DFT results

According to MS0, fluorite thorium(IV) oxide (-0.75% [111] uniaxial strain) has a V/N of 14 Å3/atom. In experiments on unstrained ThO2 (Fm-3m), the volume is 14.63 Å³/atom (diffraction).
At the HSE06 level, tetragonal Ta₅W (P4/mmm) (remark: without LO-TO splitting) shows a highest Γ-point phonon frequency of 173 1/cm.
At the LDA level, Al2Ge2O7 (C2/m) (remark: doubtful: it includes the strain energy of another functional's geometry) shows an E_f of -2.5 eV atom⁻¹.
According to r2SCAN, hexagonal CdZnSn (P6₃mc) has a V/N of 23 Å3/atom.
According to HSE06, AuPbAs (P3m1) (on the lattice of AuSbAs) has a density of electronic states g(E) within roughly 0.2 eV on either side of the Fermi level of 0.397 states/eV per atom.
At the WC level, AuIn2 (Fm-3m) shows a calculated bandgap of 0.0 eV. When it is measured, the band gap is 0 eV (a metal, no gap).
At the r2SCAN level, cubic MgIn₃O (Pm3̄m) shows a density of electronic states g(E) within roughly 0.4 eV on either side of the Fermi level of 0.454 states/eV per atom and a largest normal-mode wavenumber at the simulation cell's Brillouin-zone center of 235.3 1/cm.
At the SOGGA level, orthorhombic TaWAu₈ (Cmmm) shows a density of electronic states g(E) within roughly 0.2 eV on either side of the Fermi level of 0.439 states/eV per atom.
According to HSE06+D3, 2H β-gallium monoselenide has a calculated bandgap of 2.0 eV. In experiments on it, the band gap is 2.0 eV.
According to GW (G0W0@HSE06), Ga2S2Te (I41md) has a calculated bandgap of 3.8 eV.
At the optB88-vdW level, tetragonal VPt (P4/mmm) (-1% [001] uniaxial strain) shows a V/N of 14 Å3/atom. When unstrained VPt (P4/mmm) is measured, the volume is 14.08 Å³/atom (diffraction).
According to r2SCAN, trigonal Hf₂Ti₂CN₃ (P3̄m1) (using the Hf₂Zr₂CN₃ cell parameters) has an average nearest-neighbour interatomic distance of 2.276 Å and a mean distance between the titanium site and the 6 closest atoms of 2.258 Å.
At the MACE-MPA-0 (machine-learned potential) level, CsAgS (P4/nmm) shows an elastic modulus C44 of 10.24 GPa, a Poisson's ratio (Voigt–Reuss–Hill average) of 0.285, a longitudinal wave velocity of the polycrystalline aggregate of 2.566 km/s, an aggregate shear-wave velocity VS of 1.408 km/s and a Debye temperature derived from elastic moduli of 151.2 K.
According to HSE06, rhombohedral Mo₃PdSe₈ (R3̄) has an E_f of -0.3 eV atom⁻¹.
At the PBEsol level, Pt4AgCu5 (Pmmm) shows a density of electronic states g(E) within roughly 0.4 eV on either side of the Fermi level of 0.829 states/eV per atom, a G_VRH of 65.92 GPa, a Hill Young's modulus EH of 178.2 GPa, a Poisson's ratio (Voigt–Reuss–Hill average) of 0.352, a longitudinal wave velocity of the polycrystalline aggregate of 4.394 km/s and an aggregate shear-wave velocity VS of 2.101 km/s.
At the r2SCAN level, orthorhombic HfTiNb₈ (Cmmm) shows a ρ_calc of 8.807 g/cm³, an average nearest-neighbour interatomic distance of 2.839 Å, an a of 4.703 Å, a cell parameter along the b axis of 23.49 Å, a cell parameter along the c axis of 3.310 Å and an average distance between Ti and its 8 nearest neighbours of 2.888 Å.
According to PBEsol, Ba2SrIn3Sn3H3 (R3) has a mh* (harmonic average over directions) of 0.086 m_0, a G_VRH of 27.61 GPa, a Hill Young's modulus EH of 66.79 GPa, a largest normal-mode wavenumber at the simulation cell's Brillouin-zone center of 1064 1/cm, an excess enthalpy over a mechanical mixture of P3m1 BaInSnH and P3m1 SrInSnH of -0.141 meV atom⁻¹ and a Poisson's ratio (Voigt–Reuss–Hill average) of 0.209.
According to r2SCAN+rVV10, orthorhombic RhNiCu₂ (Pmm2) has a magnetic moment per atom of 0.4 μ_B/atom.
According to MACE-MPA-0+D3(BJ) (machine-learned potential), tetragonal MgSc₂Se₄ (magnesium scandium selenide) (I4̄2m) has a G_VRH of 11.36 GPa, a Hill Young's modulus EH of 30.43 GPa, an elastic modulus C11 of 37.42 GPa, an elastic modulus C12 of 26.02 GPa, an elastic modulus C13 of 28.41 GPa and an elastic modulus C33 of 47.73 GPa.
At the r2SCAN+D3(BJ) level, rhombohedral BaRh₂Cu (R3̄m) shows a density of electronic states g(E) within roughly 0.2 eV on either side of the Fermi level of 0.904 states/eV per atom and a Fermi-surface average of vF of 2.059 10⁵ m/s.
At the HSE06 level, LaCu2Ga (R-3m) shows a density of electronic states g(E) within roughly 0.2 eV on either side of the Fermi level of 0.475 states/eV per atom, a Fermi-surface average of vF of 5.596 10⁵ m/s, a G_VRH of 30.03 GPa, a Hill Young's modulus EH of 79.17 GPa, an elastic modulus C11 of 141.3 GPa and an elastic modulus C12 of 50.17 GPa.
At the vdW-DF-cx level, cubic ScNbFe₄ (F4̄3m) shows a V/N of 13 Å3/atom.
At the r2SCAN+D3(BJ)-ATM level, tetragonal Sr₂ScO₃Cl (P4/nmm) (+3% [110] uniaxial strain) shows a relative permittivity εr (electronic contribution, averaged over directions) of 3.557 and a directionally averaged long-wavelength refractive index of 1.886.
At the HSE06 level, tetragonal V₄Au (I4/m) (using the Ta₄Au cell parameters) (remark: without LO-TO splitting) shows a highest Γ-point phonon frequency of 211 1/cm.